α-Cr2O3, -2.25% uniaxial strain along [0001] by MACE-MPA-0 (machine-learned potential) → volume 10.2 Å³ per atom [measured: unstrained Cr2O3 (R-3c): volume = 9.62 Å³/atom (diffraction)]